Computed values

| Crystal | Symmetry | Case | Functional | Remark | Calculated smallest direct gap [eV] | experiment |
|---|---|---|---|---|---|---|
| FeGa3 | P42/mnm, no. 136 | - | r2SCAN meta-GGA | - | 0.892 | - |
| InSbSe2Te | R3m, no. 160 | under biaxial strain of -2% in the (0001) plane | HSE06@PBE | doubtful: the step to a band edge, which was taken from another method's bands, may not hold here | 0.469 | - |
| BaSrHfZrO6 | Pmmm, no. 47 | shear strain of +2.25% between the [001] and [010] directions | PBE0@PBE | doubtful: the cells may differ in a second way, such as a distortion that only some of them made, so their differences needn't come from the stated change | 6.181 | - |
| ZrS2 | P21/c, no. 14 | - | HSE06 hybrid DFT | - | 1.762 | - |
| GaAlO3 | R3c, no. 161 | +1% (0001) biaxial strain, out-of-plane dimension fixed | HSE06@PBE | - | 5.825 | GaAlO3 (alloy, R-3c): band gap = 6.45 eV (film, XPS energy-loss onset) |
| Ga2Al3BN6 | Cm | - | DFT (PBEsol) | - | 3.063 | - |
| MgZnO2 | P3m1, no. 156 | +1.5% (0001) biaxial strain, out-of-plane dimension fixed | optB88-vdW | - | 1.825 | MgZnO2 (alloy, P63mc): band gap = 4.5 eV (film) |
| MgZnSeTe | Pmm2, no. 25 | - | GW (G₀W₀@PBE) | - | 2.323 | - |
| WCr3O12 | Pm, no. 6 | under biaxial strain of +1.2% in the (001) plane | vdW-DF | - | 1.300 | - |
| Ga7P5As2 | R3m, no. 160 | under biaxial strain of -1.5% in the (10-10) plane | LAK | - | 1.767 | - |
| thorium brannerite (ThTi2O6) | - | +3% uniaxial strain parallel to [001] | HSE03 | - | 4.640 | - |
| Mg2In2O5 | P63/mmc | - | HSE06@PBE | - | 2.964 | - |
| Ba2ZrTiO6 | P4/mmm, no. 123 | - | DFT (PBE) | - | 2.043 | - |
| ZrPtS2Se2 | - | sheet, +4.5% uniaxial strain along the shortest lattice vector | WC | - | 1.020 | - |
| LaY5O9 | Cm, no. 8 | +1.6% (001) biaxial strain, out-of-plane dimension fixed | HSE06@PBE | - | 5.721 | - |
| TlI | Cmcm | - | GW (G₀W₀@PBEsol) | - | 2.990 | band gap = 2.8 eV |